Computed values

Within PBEsol ΔSCF, scaled to measurement, cubic perovskite CsCaF3 is found to have a lowest Ce³⁺ 4f–5d absorption energy of 4.11 eV and a Ce³⁺ 5d–4f emission energy of 3.69 eV.

Within PBEsol ΔSCF, scaled to measurement, CaSiN2 in I-42d is found to have a lowest Ce³⁺ 4f–5d absorption energy of 2.57 eV and a Ce³⁺ 5d–4f emission energy of 2.40 eV.